Computed values

AgErGe (No. 189) by r²SCAN => mean atomic volume 20 Å^3/atom [experimental value: volume 20.01 Å³/atom (diffraction)]